Task: estimate the PBE result for Ta replacing Ti (TaTi) in NbTiSiGe (space group Cm, monoclinic) (on 1 of 8 sublattice sites).
Answer: lattice constant a 8.980 Å, lattice constant b 3.557 Å, lattice constant c 4.726 Å, mean distance from the doped site to its 12 nearest neighbours 2.907 Å and change in volume per atom 1.121 %

Task: estimate the PBE result for BaMn2As2 (space group I4/mmm) (remark: not the ground state).
Answer: lattice constant a 3.904 Å, lattice constant c 13.54 Å, density 6.392 g/cm³, mean distance to the nearest neighbour 2.613 Å and shortest distance between two atoms 2.422 Å
In the lab, it shows a = 4.169, c = 13.473 Å (tetragonal ThCr2Si2-type, single crystal, 293 K, single-crystal x-ray diffraction).

Q: What does PBE give for AgYO$_2$ (space group P6$_3$/mmc, hexagonal) ((0001) biaxial strain ε$_∥$ = +1.2%, ordered-cell indexing)?
A: The lattice constant a is 3.574 Å and the lattice constant c is 12.37 Å.

Q: What does PBE give for O replacing N (ON) in rocksalt indium(III) nitride (space group Fm$\bar{3}$m, cubic) (with 25% oxygen)?
A: The lattice constant a is 4.779 Å, the mean distance from the doped site to its 6 nearest neighbours is 2.389 Å and the change in volume per atom is 4.549 %.